At the optB86b-vdW level, cadmium selenide (CdSe) (R3m) shows a calculated band gap of 0.46 eV. Experimentally, CdSe (hexagonal, P63mc) has a band gap of 1.8 eV.
At the GW (G0W0 from r²SCAN) level, Li2GeSSe2 (Cmc2_1) shows a calculated band gap of 3.53 eV.
At the LDA level, Na7TaO6 (R3) shows a calculated band gap of 2.72 eV.
According to PBEsol, Nb8CuAg3 (I4mm) has a calculated band gap of 0.00 eV.
At the HSE06 level, NiTeSe (P3m1) shows a calculated band gap of 0.00 eV.
At the WC level, CuSc2AsS2 (I-4m2) shows a calculated band gap of 0.83 eV.
At the LDA level, In3ScO6 (R-3) (fixed Y3ScO6 cell) shows a calculated band gap of 1.56 eV.
According to RS-DDH+SOC, silver plumbite (Ag2PbO2) (C2/c) has a calculated band gap of 1.99 eV.
At the LDA level, Sc2PSe (P4/mmm) shows a calculated band gap of 0.00 eV.
According to r2SCAN, MgIn2GeO6 (R3) has a calculated band gap of 2.77 eV.
According to r2SCAN, lead(IV) sulfide (PbS2) (Pnnm) (fixed PbSe2 cell) has a calculated band gap of 1.14 eV.
According to HISS, Rb2MoF4Br2 (I4/mmm) has a calculated band gap of 3.61 eV.
According to B1WC, NaAsS2 (Cc) has a calculated band gap of 2.50 eV. Experiment gives NaAsS2 (P21/c) a band gap of 2.23 eV.
According to HSE12s, Cs2Hg3Sn2S8 (P-1) has a calculated band gap of 2.81 eV.
According to HSE06, ScTa3Zr2 (P-62m) has a calculated band gap of 0.00 eV.
At the HISS level, ZrSn2Se6 (C2/m) shows a calculated band gap of 0.98 eV.
At the DD-PBE0+SOC level, Ba3Ca3Sr2Ta4O18 (P-6) shows a calculated band gap of 6.42 eV.
At the MS2 level, LiSr2NSe (P4/mmm) shows a calculated band gap of 0.41 eV.
At the HSE06 level, CdHg2Zn2Se5 (I-4m2) ((001) in-plane biaxial strain of -1%) shows a calculated band gap of 0.94 eV.
According to r2SCAN, Zn4VPN6 (Cm) has a calculated band gap of 1.45 eV.
According to HSE06, Rh3Pt3Au2Zn4 (I4/mmm) has a calculated band gap of 0.00 eV.
At the r²SCAN+rVV10 level, Ca2Pd3Au (R-3m) shows a calculated band gap of 0.00 eV.
At the HSE06 level, Mg2Sc2Ni (I4/mmm) ((001) in-plane biaxial strain of -1%) shows a calculated band gap of 0.00 eV.
At the rev-vdW-DF2 level, Lu2AgSn (Fm-3m) shows a calculated band gap of 0.00 eV.
At the r²SCAN0 level, sinoite (disilicon dinitride oxide) shows a calculated band gap of 7.64 eV.
At the HSE06 level, CaMg2PdPt (Cmcm) shows a calculated band gap of 0.00 eV.
At the GW (G0W0 from r²SCAN) level, Na2RuO2Cl4 (I4/mmm) shows a calculated band gap of 3.90 eV.
According to HSE06, Sb3Al2AsN2P2 (Cm) has a calculated band gap of 0.00 eV.
According to TASK, In3AlP2As2 (R3m) (fixed Ga3AlP2As2 cell) has a calculated band gap of 1.83 eV.
According to r2SCAN, SnGeO4 (I-4m2) (-2.4% biaxial strain in the (001) plane) has a calculated band gap of 2.10 eV.
At the HSE06 level, MgCd3Se4 (P-42m) (on the lattice of MnCd3Se4) shows a calculated band gap of 1.99 eV.
At the evGW0@r²SCAN level, CdBe3SeTe3 (Amm2) shows a calculated band gap of 3.08 eV.